{"formula": "monoclinic SnSi3C4", "sg": "Cm", "xc": "DFT (PBEsol)", "cell volume per atom [Å³/atom]": 12}
{"formula": "Tm3Fe2Ge3", "sg": "Cmcm", "xc": "DFT (PBE)", "cell volume per atom [Å³/atom]": 19}
{"formula": "LiLaHfTiO6", "sg": "F-43m", "case": "at 5 GPa", "xc": "PET-MAD-S 1.6 (machine-learned potential)", "cell volume per atom [Å³/atom]": 12}
{"formula": "wolframite-type WFeO4", "case": "uniaxial strain ε = -2% along [001]", "experiment": "unstrained WFeO4 (P2/c): volume 11.25 Å³/atom (diffraction)", "xc": "DFT (PBEsol)", "cell volume per atom [Å³/atom]": 11}
{"formula": "monoclinic Ge2Bi2Te5", "sg": "Cm", "xc": "optB88-vdW", "cell volume per atom [Å³/atom]": 35}
{"formula": "tetragonal Sn3Pb2BaO9", "sg": "P4/mmm", "xc": "MACE-MPA-0 (machine-learned potential)", "cell volume per atom [Å³/atom]": 14}
{"formula": "monoclinic Al2Ga2P3As", "sg": "Pm", "xc": "PBE+D3(BJ)", "cell volume per atom [Å³/atom]": 21}
{"formula": "cinnabar-type HgTe", "experiment": "HgTe (F-43m): volume 33.85 Å³/atom (diffraction)", "xc": "DFT (PBE)", "cell volume per atom [Å³/atom]": 34}
{"formula": "orthorhombic W4Nb", "sg": "Fmmm", "case": "uniaxial strain ε = -3% along [010]", "xc": "PET-OMat-S (machine-learned potential)", "cell volume per atom [Å³/atom]": 16}
{"formula": "rhombohedral CuMgO2", "sg": "R-3m", "xc": "PET-OMat-S (machine-learned potential)", "cell volume per atom [Å³/atom]": 10}
{"formula": "orthorhombic Sn2Si3", "sg": "Imm2", "xc": "DFT (PBEsol)", "cell volume per atom [Å³/atom]": 25}
{"formula": "trigonal Nb2MoN3", "sg": "P-3m1", "xc": "DFT (PBE)", "cell volume per atom [Å³/atom]": 11}
{"formula": "Cu3Se2Te", "sg": "P3m1", "case": "+1% biaxial strain in the (0001) plane", "xc": "PET-OMAD-S (machine-learned potential)", "cell volume per atom [Å³/atom]": 21}
{"formula": "cubic NaAsF6", "sg": "Fm-3m", "xc": "DFT (PBEsol)", "remark": "doubtful", "cell volume per atom [Å³/atom]": 17}
{"formula": "paraelectric TaLiO3", "case": "biaxial ε∥ = +3%, (0001) plane", "experiment": "unstrained TaLiO3 (R3c): volume 10.57 Å³/atom (293 K, diffraction)", "xc": "DFT (PBEsol)", "cell volume per atom [Å³/atom]": 11}
{"formula": "tetragonal TiHfPb2O6", "sg": "P4/mmm", "case": "under 15 GPa", "xc": "DFT (PBEsol)", "cell volume per atom [Å³/atom]": 12}
{"formula": "orthorhombic Mg4Cd3O7", "sg": "Imm2", "case": "uniaxial strain ε = +1% along [010]", "xc": "DFT (PBEsol)", "cell volume per atom [Å³/atom]": 14}
{"formula": "tetragonal NbTiAlO6", "sg": "P42nm", "case": "uniaxial strain ε = +3% along [110]", "xc": "MACE-MPA-0 (machine-learned potential)", "cell volume per atom [Å³/atom]": 11}
{"formula": "TaAl", "sg": "Pm-3m", "xc": "PET-OMAD-S (machine-learned potential)", "cell volume per atom [Å³/atom]": 16}
{"formula": "hexagonal Cr2Ta", "sg": "P63/mmc", "case": "under 10 GPa", "experiment": "Cr2Ta (P63/mmc) at ambient pressure: volume 14.11 Å³/atom (diffraction)", "xc": "SevenNet-l3i5 (machine-learned potential)", "cell volume per atom [Å³/atom]": 13}
{"formula": "rhombohedral Ga2Sc5N7", "sg": "R-3m", "xc": "PET-OMat-S+D3(BJ) (machine-learned potential)", "cell volume per atom [Å³/atom]": 11}
{"formula": "SnGe6C", "sg": "P3m1", "case": "+3% uniaxial strain along [0001]", "xc": "PET-MAD-S 1.6 (machine-learned potential)", "cell volume per atom [Å³/atom]": 22}
{"formula": "rhombohedral CdSiN2", "sg": "R3m", "xc": "PBEsol+D3(BJ)", "cell volume per atom [Å³/atom]": 12}
{"formula": "monoclinic BaN2", "sg": "C2/c", "case": "uniaxial strain ε = -2.4% along [100]", "experiment": "unstrained BaN2 (C2/c): volume 18.39 Å³/atom (295 K, diffraction)", "xc": "PET-OMat-S (machine-learned potential)", "cell volume per atom [Å³/atom]": 19}